Calculated properties

Calculations on stannite Cu2HgGeS4 [#121] (+1% biaxial strain parallel to (110)) with PBEsol (remark: without LO-TO splitting) yield a top zone-centre optical mode of 361 cm-1.

Calculations on ordered GaAs0.2Sb0.8 [#8] with r²SCAN (remark: without LO-TO splitting) yield a top zone-centre optical mode of 246 cm-1.

With r²SCAN, we obtain for ordered Mg0.5Cd0.5S0.25Se0.5Te0.25 [#38] (remark: without LO-TO splitting) a top zone-centre optical mode of 313 cm-1.

Calculations on YAuAl2 [#63] with PBEsol (remark: without LO-TO splitting) yield a top zone-centre optical mode of 357 cm-1.

Calculations on CaC4Se4 [#141] with r2SCAN+D3(BJ) (remark: without LO-TO splitting) yield a top zone-centre optical mode of 2134 cm-1.

Calculations on Na2TiSe3 [Imm2] with MACE-MPA-0 (machine-learned potential) (remark: without LO-TO splitting) yield a top zone-centre optical mode of 343 cm-1.

With LDA, we obtain for S [#154] (remark: doubtful: it relaxed to a cell whose proportions differ from the given one's by over 8%; without LO-TO splitting) a top zone-centre optical mode of 493 cm-1. In experiments on S (Fddd), the highest zone-centre phonon is 476.8 cm⁻¹ (vibrational spectroscopy below 20 K).

Calculations on AgI [#164] with rVV10 (remark: without LO-TO splitting) yield a top zone-centre optical mode of 114 cm-1. In experiments on AgI (P63mc), the highest zone-centre phonon is 112 cm⁻¹ (nanostructure, Raman scattering).

With PBEsol, we obtain for CaLaPdZn [#38] (remark: without LO-TO splitting) a top zone-centre optical mode of 189 cm-1.

With GFN1-xTB (tight binding), we obtain for Ga7P3As2Sb2 [#160] (remark: without LO-TO splitting) a top zone-centre optical mode of 337 cm-1.

With PET-OMat-S (machine-learned potential), we obtain for HfTiMoPt [#99] (remark: without LO-TO splitting) a top zone-centre optical mode of 264 cm-1.

With r²SCAN, we obtain for In3Al2As3Bi2 [R3m] (remark: without LO-TO splitting) a top zone-centre optical mode of 350 cm-1.